Computed values

orthorhombic GaAlP2 (space group No. 26) by r2SCAN -> volume 20.4 Å³/atom
monoclinic Ni3In2Si2 (001) surface (space group No. 11), slab: large by RPBE -> energy of hydrogen adsorption with the revised Perdew–Burke–Ernzerhof (RPBE) functional 0.22 eV
hexagonal KBaScMoO6 (space group No. 186) by r2SCAN -> magnetic moment 0.00 μB/atom
rhombohedral BiSb3Te6 (space group No. 160) by HSE06 -> theoretical direct gap E_g^dir 0.54 eV; vs lab value: BiSb3Te6 (alloy, R-3m): band gap 0.17 eV (FTIR absorption edge)
tetragonal Ta3Co2Ni4 (space group No. 139) by r2SCAN -> E_form -0.22 eV per atom
triclinic PbWTe3 (space group No. 2) by LDA -> magnetic moment 0.00 μB/atom
orthorhombic DyRuSiB (space group No. 19) by r2SCAN -> ρ 8.53 g/cm³, N(E_F) 0.185 per eV per atom
MgGa4SnTe4I4 (space group P3m1) by r2SCAN -> modulus of elasticity in shear 9 GPa, E 22 GPa